Calculated properties

Crystal, Symmetry, System, Functional, Remark, Result, expt.
La3NiAl5 intermetallic, P31m, -, HLE17, -, density of states N(E) averaged over approximately EF ± 0.4 eV 1.041 states/eV per atom, -
SrAl4O7 (strontium dialuminate), C2/c, "vanadium-on-Sr substitution, 1 in 4", PBEsol+DMFT, -, largest screened d-shell local moment in the paramagnetic phase 2.959 Bohr magnetons; largest instantaneous d-electron local moment 2.998 Bohr magnetons, -
Hf6Fe5Rh intermetallic, C2/m, "Zn-on-Fe substitution (ZnFe) (site 2 of 3), 1 in 10", PBEsol, -, density of states N(E) averaged over approximately EF ± 0.4 eV 0.642 states/eV per atom; spin polarization ratio near the Fermi energy 24.83 %; cell spin magnetic moment 1.939 Bohr magnetons; largest on-site spin moment 0.433 Bohr magnetons, -
In3GaAsSb3, R3m, "Cd-on-In substitution (CdIn) (next to 3 As and 1 Sb), 1 in 12", r2SCAN+SOC, -, energy of substitution 0.5 eV, -
Zr2IrCo3 intermetallic, R-3m, "Cu-on-Ir substitution (CuIr), 1 in 4", LDA, -, density of states N(E) averaged over approximately EF ± 0.4 eV 1.326 states/eV per atom; spin polarization ratio near the Fermi energy -21.41 %; cell spin magnetic moment 6.606 Bohr magnetons; largest on-site spin moment 0.648 Bohr magnetons, -
lithium thallium chloride LiTlCl4, C2/m, "two-dimensional structure, 1 layer", HISS, -, calculated E_gap 4.2 eV, -
MgSc2Al9 intermetallic, P4/mmm, "neutral Al on the Mg site (AlMg), 48-atom cell", r2SCAN+D3(BJ)-ATM, -, density of states N(E) averaged over approximately EF ± 0.4 eV 0.356 states/eV per atom, -
yttrium iridium gallium germanide Y2Ir4GaGe3, P-4m2, "neutral missing Ir atom (VIr) (site 3 of 3), 30-atom cell, from the pure elements", SG4, doubtful: it includes the strain energy of another functional's geometry, E_form 1.1 eV, -
tantalum tungsten silicide TaWSi, Ima2, "(010) slab, 9.0 Å film", PBEsol, -, work function 4.1 eV, -
Fe2O3 (iron sesquioxide), R-3c, "(0001) slab, 6.6 Å film", LDA, -, magnetic moment per atom 0.9 μ_B/atom, -
Rh2Ni3, R-3m, "(10-11) surface, 8.9 Å film", HSE06, doubtful: it includes the strain energy of another functional's geometry, E_surf 2.1 J/m², -
InAu3Sn intermetallic, Pmmn, "(100) slab, 3.7 Å film", r²SCAN, doubtful, density of states N(E) averaged over approximately EF ± 0.2 eV 0.269 states/eV per atom, -
NaLiRaSnSe4, I-4, -, HSE06, -, average volume per atom 29 A^3/atom, -
SrWO4 (strontium tungstate), P2/c, "(010) slab, 17.3 Å film", r²SCAN, doubtful: it includes the strain energy of another functional's geometry, E_surf 0.5 J/m², -
MgLa2Cu2 intermetallic, P4/mbm, "neutral missing Cu atom (VCu), 30-atom cell, from the pure elements", PBEsol, -, E_form 0.6 eV, -
tungsten molybdenum rhenium selenide WMo2ReSe8, Pm, "two-dimensional structure, 3 layers", r2SCAN+D3(BJ), -, work function 3.9 eV, -
niobium rhenium sulfide NbReS4, P-1, -, rVV10, -, density of states N(E) averaged over approximately EF ± 0.4 eV 0.379 states/eV per atom, -
AlB5N6, C2, "In-on-B substitution (InB) (site 2 of 3), 1 in 20", LDA, doubtful: it includes the strain energy of another functional's geometry, energy of substitution 5.9 eV, -
zirconium nickel germanide ZrNi2Ge3, I4/mmm, "As-on-Ge substitution (AsGe) (5-fold site), 1 in 12", HSE06, -, energy of substitution -0.6 eV, -
Ge4SSe2Te, Pm, -, rVV10, -, formation enthalpy -0.2 eV/atom, -
cubic NaO3Cl, -, "Mg-on-Na substitution (MgNa), 1 in 8", SevenNet-0 (machine-learned potential), -, energy of substitution -1.4 eV, -
lanthanum scandium oxide La3ScO6, Amm2, "neutral missing La atom (VLa) (site 2 of 2), 30-atom cell", mTASK, doubtful, cell spin magnetic moment 3 Bohr magnetons, -
Ba4TeSe3S4, Cm, -, HSE06+D3, -, average volume per atom 31 A^3/atom, -
CrWCN (11-20), P3m1, 5.6 Å film, PBEsol, -, E_surf 3.3 J/m², -
Co3Al4, R-3m, -, r2SCAN-L, doubtful: it includes the strain energy of another functional's geometry, formation enthalpy -0.5 eV/atom, -
BaSrSeTe, R3m, -, r2SCAN-L, -, hole effective mass (harmonic mean over directions) 0.516 mₑ, -
TaW3S5Te3, Pm, -, r2SCAN+rVV10, -, unit-cell edge length a 5.748 Å; lattice constant b 3.313 Å; unit-cell parameter c 13.37 Å, -
BeCu2SiSe4, I-42m, "As substituting for Se, 25% As", r²SCAN, -, unit-cell edge length a 5.241 Å; unit-cell parameter c 11.43 Å; average of the 4 shortest interatomic distances from the doping site 2.310 Å; lattice volume change on a per-atom basis -0.561 %, -
Ni2Fe2Pd3 intermetallic, Cm, -, HSE06, -, magnetic moment per atom 1.3 μ_B/atom, -
NbS2F2, P-1, -, rVV10, -, formation enthalpy -2.0 eV/atom, -
berndtite (tin(IV) sulfide), P-3m1, "Zr-on-Sn substitution (ZrSn), 1 in 9", TASK, -, calculated maximum gap around the Fermi energy 1.838 eV; calculated energy gap between occupied and unoccupied states 1.838 eV, "undoped SnS2 (2H polytype, hexagonal layered, P-3m1): band gap 2.25 eV (single crystal, 300 K, FTIR optical absorption)"
indium gallium aluminum antimonide In4GaAlSb6, Pmm2, "P-on-Sb substitution (PSb) (site 1 of 6), 1 in 12", HSE06, doubtful, energy of substitution 0.2 eV, -